Calculated properties

| Formula | Symmetry | Method | Atomic volume [A^3/atom] | measured |
|---|---|---|---|---|
| ScI4 | P-1 | vdW-DF-cx | 42.0 | - |
| Zr4Ta9C11 | #164 | r2SCAN meta-GGA | 12.4 | - |
| V11S21 | #148 | r2SCAN meta-GGA | 18.3 | - |
| Cu3Ge | #63 | r2SCAN meta-GGA | 12.4 | - |
| LuNi4Sn | #216 | r2SCAN meta-GGA | 13.8 | volume = 14.18 Å³/atom (diffraction) |
| Ti5Ge4 | Pnma | r2SCAN meta-GGA | 16.0 | - |
| Ge5As2Te8 | #164 | r²SCAN+D4 | 26.9 | - |
| BiTeI | #156 | r²SCAN+D4 | 39.0 | - |
| Ge2TeSe | #160 | r2SCAN meta-GGA | 27.5 | - |
| Pr4N2F | #166 | DFT (PBEsol) | 20.3 | - |
| ScGaTeO6 | P42nm | r²SCAN+rVV10 | 11.0 | - |
| WAsPSe2 | #156 | r²SCAN+rVV10 | 22.0 | - |
| LiBa4NiW2O12 | C2/m | r²SCAN+U | 13.2 | - |
| RhCuZn2Sb2 | #122 | r²SCAN+rVV10 | 18.3 | - |
| Cs3RbTaO4 | #46 | r²SCAN+rVV10 | 33.6 | - |
| ScAs | #194 | r2SCAN meta-GGA | 20.7 | ScAs (Fm-3m): volume = 20.39 Å³/atom (diffraction) |
| PmSmF6 | P321 | r2SCAN meta-GGA | 12.4 | - |
| Na2BaGeTe4 | #121 | r²SCAN+rVV10 | 34.9 | - |
| AgPbAuO2 | #15 | r2SCAN meta-GGA | 17.9 | - |
| SrSc3O5 | #63 | r2SCAN meta-GGA | 12.3 | - |
| RhAuAl2 | #67 | r2SCAN meta-GGA | 14.7 | - |
| Cs2O | #87 | r²SCAN+rVV10 | 37.4 | Cs2O (R-3m): volume = 33.10 Å³/atom (diffraction) |
| TiMnSi | #189 | r2SCAN meta-GGA | 14.3 | - |
| CaLaGaHfO6 | #7 | r2SCAN meta-GGA | 12.3 | - |